vdW-DF-C09 predicts that Li2SbVO6 in No. 148 (remark: without LO-TO splitting) has a highest phonon wavenumber at q = 0 (without LO–TO splitting) of 775 cm⁻¹.

In the lab, KCl (Fm-3m) shows a highest zone-centre phonon of 145.4 cm⁻¹. PW91 gives potassium chloride (KCl) (remark: without LO-TO splitting) a highest phonon wavenumber at q = 0 (without LO–TO splitting) of 129 cm⁻¹.

SevenNet-l3i5 (machine-learned potential) gives vanadium niobium oxide (VNbO4) in No. 115 (remark: without LO-TO splitting) a highest phonon wavenumber at q = 0 (without LO–TO splitting) of 602 cm⁻¹.

GGA-PBE gives CdSiBi2 in No. 115 (remark: without LO-TO splitting) a highest phonon wavenumber at q = 0 (without LO–TO splitting) of 211 cm⁻¹.

GGA-PBEsol gives BaPbSn2O6 in P4/mmm (remark: without LO-TO splitting) a highest phonon wavenumber at q = 0 (without LO–TO splitting) of 716 cm⁻¹.

GGA-PBEsol gives Ga3AlSb3As in No. 8 (remark: without LO-TO splitting) a highest phonon wavenumber at q = 0 (without LO–TO splitting) of 344 cm⁻¹.

As measured, GaSb (F-43m) has a highest zone-centre phonon of 226 cm⁻¹ (by Raman scattering, on a bulk sample). GGA-PBE gives zinc-blende GaSb in F-43m (-4.5% biaxial strain in the (111) plane, other dimensions held) (remark: without LO-TO splitting) a highest phonon wavenumber at q = 0 (without LO–TO splitting) of 239 cm⁻¹.

PET-OMat-S (machine-learned potential) predicts that cesium lead tin chloride (Cs2PbSnCl6) in No. 123 (remark: without LO-TO splitting) has a highest phonon wavenumber at q = 0 (without LO–TO splitting) of 226 cm⁻¹.

SevenNet-l3i5 (machine-learned potential) predicts that AlInPAs in No. 160 (-1.5% biaxial strain in the (0001) plane) (remark: without LO-TO splitting) has a highest phonon wavenumber at q = 0 (without LO–TO splitting) of 376 cm⁻¹.

Experimentally, unstrained AgBr (Fm-3m) has a highest zone-centre phonon of 85 cm⁻¹ (25 K, far-infrared reflection). GGA-PBEsol gives rock-salt AgBr in No. 225 (+0.5% biaxial strain in the (111) plane) (remark: without LO-TO splitting) a highest phonon wavenumber at q = 0 (without LO–TO splitting) of 87 cm⁻¹.

MACE-MPA-0 (machine-learned potential) predicts that potassium tantalum niobium oxide (K3TaNb2O9) in No. 38 (remark: without LO-TO splitting) has a highest phonon wavenumber at q = 0 (without LO–TO splitting) of 846 cm⁻¹.

GGA-PBEsol predicts that NiCuAl2 in P4/mmm (+3.6% biaxial strain in the (001) plane) (remark: without LO-TO splitting) has a highest phonon wavenumber at q = 0 (without LO–TO splitting) of 392 cm⁻¹.